{"compound": "AlHS", "space_group": "R3m", "method": "HSE06+D3", "volume [Å³/atom]": 18.0}
{"compound": "CuHg2GaS4", "space_group": "I-42m", "method": "HSE", "volume [Å³/atom]": 22.2}
{"compound": "manganese(II) fluoride", "space_group": "Fm-3m", "method": "r²SCAN", "volume [Å³/atom]": 11.4, "measured": "MnF2 (P42/mnm): volume 13.10 Å³/atom (diffraction)"}
{"compound": "Na₂Li₂Ca₈BiSb₃O₄", "space_group": "Pmmm", "method": "r²SCAN+rVV10", "volume [Å³/atom]": 20.3}
{"compound": "Pd2CuSn", "space_group": "P4/mmm", "method": "r²SCAN", "volume [Å³/atom]": 15.3}
{"compound": "Cu₂ZnPtO₄", "space_group": "Cmmm", "method": "r²SCAN+U", "volume [Å³/atom]": 11.6}
{"compound": "Nb3TeIBr3Cl3", "space_group": "Cm", "method": "r²SCAN+rVV10", "volume [Å³/atom]": 27.0}
{"compound": "NaAlSi₆O(CN₂)₄N₆", "space_group": "P2₁", "method": "PBE0", "volume [Å³/atom]": 13.4}
{"compound": "RbAg₃Sc₂Te₅", "space_group": "Cmcm", "method": "r²SCAN", "volume [Å³/atom]": 29.4}
{"compound": "Ba2TaO4", "space_group": "I4/mmm", "method": "HSE", "volume [Å³/atom]": 15.9}
{"compound": "potassium chromium trifluoride", "space_group": "Pnma", "method": "r²SCAN", "volume [Å³/atom]": 14.5, "measured": "KCrF3 (I4/mcm): volume 14.69 Å³/atom (diffraction)"}
{"compound": "HoAl₃", "space_group": "R-3m", "method": "r²SCAN", "volume [Å³/atom]": 18.9}